DFT results

Calculations on Al2As5In4Sb in Cm with SCAN yield a harmonic mean of the directional hole effective masses of 0.084 m_e. Calculations on cubic perovskite Br3PbRb (keeping the CsPbBr3 lattice) with LDA yield a harmonic mean of the directional hole effective masses of 0.137 m_e. Calculations on SnSi3O8 in P3 (on the lattice of GeSi3O8) with PBE yield a harmonic mean of the directional hole effective masses of 2.339 m_e. With LDA, we obtain for ordered GaP0.5As0.5 in Cm ((100) biaxial strain, ε = -2%) a harmonic mean of the directional hole effective masses of 0.164 m_e, a strain energy of 9.610 meV per atom and an average in-plane stress (tensile positive) of -3.649 GPa. With PBE, we obtain for Mg3S2Se5Zn4 in R3m (under +1.12% shear between [1-100] and [0001]) a harmonic mean of the directional hole effective masses of 0.390 m_e, a strain energy of 0.175 meV per atom and a shear stress of 0.211 GPa. Calculations on AlGa4InN6 in P3m1 (-2% [0001] uniaxial strain) with PBEsol yield a harmonic mean of the directional hole effective masses of 0.651 m_e, a strain energy of 4.919 meV per atom and a stress along the uniaxial loading direction (positive for tension) of -6.462 GPa. Calculations on YSc2InN4 in Pmm2 (+2% biaxial strain in the (001) plane) with AM05 yield a harmonic mean of the directional hole effective masses of 0.350 m_e. Calculations on cubic AlLaO3 ((111) biaxial strain, ε∥ = +4.5%, ε⊥ = 0) with PBE yield a harmonic mean of the directional hole effective masses of 0.968 m_e, a strain energy of 59.81 meV per atom and an average in-plane stress (tensile positive) of 17.48 GPa. Calculations on CdMnSe2 in Pm with r²SCAN (remark: doubtful) yield a harmonic mean of the directional hole effective masses of 0.433 m_e. Calculations on CuK2Sb in Cmcm ((001) biaxial strain, ε = +2%) with TASK yield a harmonic mean of the directional hole effective masses of 1.954 m_e. Calculations on BaNi2O8V2 in R-3 with TPSS yield a harmonic mean of the directional hole effective masses of 3.450 m_e and a maximum site-projected spin moment of 1.448 μB. Experiment gives it an ordered moment of 1.55 μB (for Ni, 8 K, neutron powder diffraction). With LAK, we obtain for ordered Sn0.1Si0.4Ge0.5 in Cm a harmonic mean of the directional hole effective masses of 0.172 m_e. Calculations on Al8P3As5 in R3m with PBEsol yield a harmonic mean of the directional hole effective masses of 0.346 m_e. With RPBE, we obtain for ordered KBr0.5I0.5 in P4/mmm (remark: doubtful) a harmonic mean of the directional hole effective masses of 1.105 m_e. Calculations on MnS5Zn4 in P3m1 with PBE yield a harmonic mean of the directional hole effective masses of 0.659 m_e and a maximum site-projected spin moment of 4.296 μB. Calculations on SnSi5C6 in Pm (-1.5% biaxial strain in the (001) plane) with GFN1-xTB (tight binding) yield a harmonic mean of the directional hole effective masses of 0.918 m_e, a strain energy of 7.762 meV per atom and an average in-plane stress (tensile positive) of -7.360 GPa. Calculations on Cd6MgSeTe6 in Cm with MS2 yield a harmonic mean of the directional hole effective masses of 0.233 m_e. Calculations on SiGe in Imm2 (-0.8% uniaxial strain along [100]) with PBEsol yield a harmonic mean of the directional hole effective masses of 0.145 m_e, a strain energy of 0.667 meV per atom and a stress along the uniaxial loading direction (positive for tension) of -1.186 GPa. Calculations on ordered In0.8Al0.2P in Imm2 (at p = 6 GPa) with AM05 yield a harmonic mean of the directional hole effective masses of 0.218 m_e. With PBE, we obtain for Al3N7Sc4 in Immm ((001) biaxial strain, ε = +2.4%) a harmonic mean of the directional hole effective masses of 0.514 m_e. Calculations on ordered Mg0.5Cd0.5TiO3 in R3 (+2.4% [1-100] uniaxial strain) with PBE yield a harmonic mean of the directional hole effective masses of 1.583 m_e, a strain energy of 3.926 meV per atom and a stress along the uniaxial loading direction (positive for tension) of 4.745 GPa. Calculations on Al2BaHfO6 in P4/mmm (at p = 20 GPa) with PBEsol (remark: doubtful) yield a harmonic mean of the directional hole effective masses of 1.926 m_e. Calculations on WMoSe2Te2 in P-6m2 (+1% biaxial strain in the (0001) plane) with LDA (remark: doubtful) yield a harmonic mean of the directional hole effective masses of 0.966 m_e. Calculations on CsMgF3 in Pm-3m (+1.5% uniaxial strain along [111]) with PBE+D3(BJ) yield a harmonic mean of the directional hole effective masses of 1.351 m_e, a strain energy of 0.982 meV per atom and a stress along the uniaxial loading direction (positive for tension) of 1.780 GPa.